DFT results

HSE gives monoclinic Cu2Ga2Se3S (C2, No. 5) a calculated E_g of 1.6 eV. Experiment gives CuGaS0.5Se1.5 (alloy, I-42d) a band gap of 1.87 eV (experimental value quoted from Samanta). r²SCAN gives rhombohedral MgCdZn5Se7 (R3m, No. 160) a calculated minimum direct energy gap of 1.638 eV. PET-OMAD-S (machine-learned potential) gives InP an isotropic aggregate V_P of 4.709 km s⁻¹, a speed of sound (shear waves, polycrystal) of 2.577 km s⁻¹ and a θ_D from elastic constants of 291.0 K. In experiments on it, the longitudinal speed of sound is 5.16 km/s, the transverse speed of sound is 3.103 km/s (zincblende, 300 K, one of two shear modes) and the Debye temperature is 420 K (cubic, 300 K). TASK gives Al2Ga2TeSSe4 (Pm) an electron band mass of 0.23 m0. r2SCAN+D3(BJ) predicts that tetragonal AuPt2Zn (I-4m2, No. 119) has an electronic density of states near the Fermi level (within about 0.2 eV) of 0.517 states/eV per atom and a ⟨v_F⟩ of 4.816 10⁵ m/s. GGA-PBEsol gives rhombohedral La2Rh3Pt (R-3m, No. 166) a wavenumber of the lowest-lying optical phonon at the Brillouin zone centre (negative if imaginary) of 66.45 cm⁻¹, a phonon-limited basal-plane resistivity at 300 K of 38.04 uOhm cm, a phonon-limited resistivity along the c axis at 300 K of 38.14 uOhm cm, an e-ph coupling constant of 0.396 and an electronic mean free path ℓ at 300 K of 4.349 nm. r²SCAN gives tetragonal Fe2CuAl3 (P4/mmm, No. 123) (uniaxially strained by -1.5% along [110]) a volume per atom of 12 Å³ per atom. PET-OMAD-S+D3(BJ) (machine-learned potential) gives triclinic NS2O (P-1, No. 2) (at p = 4 GPa) (remark: without LO-TO splitting) a highest phonon wavenumber at q = 0 (without LO–TO splitting) of 1130 cm⁻¹. r2SCAN+rVV10 gives trigonal TiReSeTe3 (P3m1, No. 156) a ΔE_f of -0.3 eV atom⁻¹. r²SCAN gives monoclinic NbNiPt (C2/c, No. 15) (biaxial ε_∥ = +1.5%, (001) plane) an electronic density of states near the Fermi level (within about 0.2 eV) of 0.683 states/eV per atom, an E(ε) − E(0) of 8.867 meV atom⁻¹ and a ⟨σ_∥⟩ (tension positive) of 6.314 GPa. HSE gives monoclinic KSnH (P21/m, No. 11) a calculated E_g of 0.9 eV. HSE gives tetragonal Rh3CuAl4 (P4/mmm, No. 123) a volume per atom of 13 Å³ per atom. r²SCAN gives rhombohedral ordered Ga0.4Al0.6N (R3m, No. 160) (-3.6% biaxial strain in (0001), no Poisson relaxation) an E(ε) − E(0) of 51.32 meV atom⁻¹ and a ⟨σ_∥⟩ (tension positive) of -22.37 GPa. r2SCAN+D3(BJ) gives FeTaTeSe2 (Pm) (remark: not the ground state) a density ρ of 7.331 g/cm^3, an average nearest-neighbor distance of 2.519 Å, an a-axis lattice constant of 7.130 Å, a unit-cell edge length b of 3.571 Å, a length of lattice vector c of 9.788 Å and an interaxial angle β in the conventional cell of 108.3 °. LDA gives Mg3Rh2Ir (Cmmm) a calculated E_g of 0.0 eV. GGA-PBEsol predicts that tetragonal Zr2TiAu (P4/mmm, No. 123) (biaxial ε_∥ = +0.8%, (100) plane) has a wavenumber of the lowest-lying optical phonon at the Brillouin zone centre (negative if imaginary) of 89.17 cm⁻¹. HSE12s predicts that tetragonal Ir3InAl2 (P4/mmm, No. 123) has a volume per atom of 14 Å³ per atom. HSE predicts that tetragonal GaAs (P42/mnm, No. 136) (biaxial ε_∥ = +2.4%, (001) plane) has a wavenumber of the lowest-lying optical phonon at the Brillouin zone centre (negative if imaginary) of 37.69 cm⁻¹. HSE gives tetragonal Co2AuCu (P4/mmm, No. 123) a volume per atom of 14 Å³ per atom. PET-OMat-S (machine-learned potential) gives rhombohedral CsSbCl6 (R-3, No. 148) (biaxial ε_∥ = +1.2%, (0001) plane) an E(ε) − E(0) of 0.197 meV atom⁻¹ and a ⟨σ_∥⟩ (tension positive) of 0.081 GPa. LDA gives orthorhombic SnPbSeTe (Pmn21, No. 31) (remark: without LO-TO splitting) a highest phonon wavenumber at q = 0 (without LO–TO splitting) of 171 cm⁻¹. GGA-PBEsol predicts that orthorhombic ordered Cd0.25Zn0.75S (Amm2, No. 38) (biaxial ε_∥ = -1.6%, (001) plane) has an E(ε) − E(0) of 2.662 meV atom⁻¹ and a ⟨σ_∥⟩ (tension positive) of -1.313 GPa. r²SCAN predicts that hexagonal CsVCl3 (remark: not the ground state) has a volume per atom of 28 Å³ per atom. Measurements on it find a volume of 26.79 Å³/atom (diffraction). LDA predicts that alpha-GeTe (R3m, No. 160) has a volume per atom of 26 Å³ per atom. Measurements on GeTe (Fm-3m) find a volume of 26.81 Å³/atom (diffraction). GGA-PBEsol predicts that cubic InVO4 (F-43m, No. 216) has a wavenumber of the lowest-lying optical phonon at the Brillouin zone centre (negative if imaginary) of -51.87 cm⁻¹. LDA predicts that rhombohedral La2AsTe (R-3m, No. 166) (remark: without LO-TO splitting) has a highest phonon wavenumber at q = 0 (without LO–TO splitting) of 182 cm⁻¹. r²SCAN gives orthorhombic Hf2TiRu3Fe3Sn3 (Imm2, No. 44) (remark: without LO-TO splitting) a highest phonon wavenumber at q = 0 (without LO–TO splitting) of 263 cm⁻¹. rev-vdW-DF2 gives rhombohedral ordered Al0.2Ga0.8As (R3m, No. 160) (remark: doubtful: it includes the strain energy of another functional's geometry) a ΔE_f of -0.3 eV atom⁻¹. GGA-PBEsol gives Ba2PdAgC (P4/mmm) a volume per atom of 26 Å³ per atom. SevenNet-l3i5 (machine-learned potential) predicts that rhombohedral Ag3Si2 (R-3m, No. 166) has a C44 of 9.20 GPa, a Voigt-Reuss-Hill Poisson ratio ν_VRH of 0.433, an isotropic aggregate V_P of 3.670 km s⁻¹, a speed of sound (shear waves, polycrystal) of 1.260 km s⁻¹ and a θ_D from elastic constants of 166.0 K. evGW0@r2SCAN gives rhombohedral K2HfI6 (R-3, No. 148) a calculated minimum direct energy gap of 4.425 eV. r²SCAN predicts that cubic Rb2CaZnF6 (Fm-3m, No. 225) has a volume per atom of 16 Å³ per atom.